formula; symmetry; theory; result; measured
Zr2MoTc; Fm-3m, no. 225; DFT (r2SCAN); net magnetization 0.00 Bohr magnetons per atom; -
Ni3Sb; P63/mmc, no. 194; DFT (r2SCAN); V/N 12.6 A^3/atom; Ni3Sb (Pmmn): volume 13.02 Å³/atom (diffraction)
MoRe2Si; Fm-3m, no. 225; DFT (r2SCAN); "ρ 14.55 g/cm³; atomization energy per atom 6.37 eV/atom; total density of states (TDOS) at EF 0.531 per eV per atom"; -
LaSnSbO6; P312, no. 149; a calculation of effective masses (r2SCAN on HSE06's structure, without spin-orbit coupling); "avg. mh* 4.27 m_e; conduction-band density of states effective mass 0.47 m_e; lightest principal electron mass 0.44 m_e; m*e along the heaviest axis 0.55 m_e; vertical energy gap from the conduction band edge to the next band up 1.49 eV; valence-band DOS effective mass 14.11 m_e"; -